Simulation summary

La₂PtPdP₂ (P-6m2) by r2SCAN meta-GGA -> lattice constant a 4.248 Å, lattice constant c 8.127 Å
Mn₃N₂ (I4/mmm), selenium on the nitrogen site, 1 in 16 by DFT (PBEsol) -> lattice constant a 2.827 Å, lattice constant c 12.11 Å, mean distance from the doped site to its 6 nearest neighbours 2.324 Å, change in volume per atom 5.555 %
In₂Al₃P₃As₂ (Cm), tin on the phosphorus site (next to 4 Al), 6.67% Sn by r2SCAN meta-GGA -> lattice constant a 13.48 Å, lattice constant b 4.072 Å, lattice constant c 9.947 Å, mean distance from the doped site to its 4 nearest neighbours 2.632 Å, change in volume per atom 1.602 %
Pd2Sn (Pnma) by r2SCAN meta-GGA -> lattice constant a 5.703 Å, lattice constant b 4.338 Å, lattice constant c 8.151 Å; vs experimental value: a = 5.65, b = 4.31, c = 8.12 Å (on the paper's own axes)
Mg₄Pt₃ (R-3m) by r2SCAN meta-GGA -> lattice constant a 4.452 Å, lattice constant c 21.27 Å
UIr₂Si₂ (P4/nmm) by DFT (PBEsol) (remark: not the ground state) -> lattice constant a 4.058 Å, lattice constant c 9.807 Å, density 13.96 g/cm³, mean distance to the nearest neighbour 2.512 Å, shortest distance between two atoms 2.333 Å; vs experimental value: a = 4.083, c = 9.825 Å (single crystal, 295 K, single-crystal XRD)
HgZn2SSe2 (Imm2) by r2SCAN meta-GGA -> lattice constant a 4.023 Å, lattice constant b 4.057 Å, lattice constant c 17.43 Å
TiCu₂Al (Fm-3m), gallium on the titanium site, 25% Ga by r2SCAN meta-GGA -> lattice constant a 5.980 Å, mean distance from the doped site to its 8 nearest neighbours 2.558 Å, change in volume per atom -0.047 %
ordered PtS₀.₂Se₁.₈ (P3m1) by r2SCAN+D3(BJ) -> lattice constant a 3.710 Å, lattice constant c 26.13 Å
MgPb2Sn3Te6 (C2/m), Bi substituting for Sn (site 2 of 2), 11.1% Bi by DFT (PBEsol) (remark: doubtful: the k-mesh, or the interpolation on it, may be too coarse) -> lattice constant a 19.29 Å, lattice constant b 4.434 Å, lattice constant c 9.000 Å
Ti₂Ru₃RhAl₂ (Pmm2) by r2SCAN meta-GGA -> lattice constant a 3.040 Å, lattice constant b 4.269 Å, lattice constant c 8.536 Å
NiRh₂S₄ (I4₁/amd), bismuth on the nickel site, 1 in 4 by DFT (PBEsol) -> lattice constant a 6.897 Å, lattice constant c 9.863 Å, mean distance from the doped site to its 4 nearest neighbours 2.589 Å, change in volume per atom 6.786 %
Cd₄Zn₄S₃Se₅ (P3m1), chlorine on the selenium site (site 2 of 5), 1 in 15 by r2SCAN meta-GGA -> lattice constant a 4.085 Å, lattice constant c 27.27 Å, mean distance from the doped site to its 4 nearest neighbours 2.749 Å, change in volume per atom 0.732 %
Y₃Sn₇ (Cmmm) by r2SCAN meta-GGA -> lattice constant a 4.381 Å, lattice constant b 26.82 Å, lattice constant c 4.435 Å, density 6.995 g/cm³, mean distance to the nearest neighbour 3.100 Å, shortest distance between two atoms 2.961 Å
RuCo₆ (R-3m), nickel on the ruthenium site, 25% Ni by DFT (PBEsol) -> lattice constant a 2.487 Å, lattice constant c 42.34 Å, mean distance from the doped site to its 12 nearest neighbours 2.513 Å, change in volume per atom -1.242 %
hexagonal GeSb₄Te₇, thallium on the germanium site, 1 in 4 by r2SCAN+rVV10 -> lattice constant a 4.283 Å, lattice constant c 23.98 Å, mean distance from the doped site to its 6 nearest neighbours 3.133 Å, change in volume per atom 0.108 %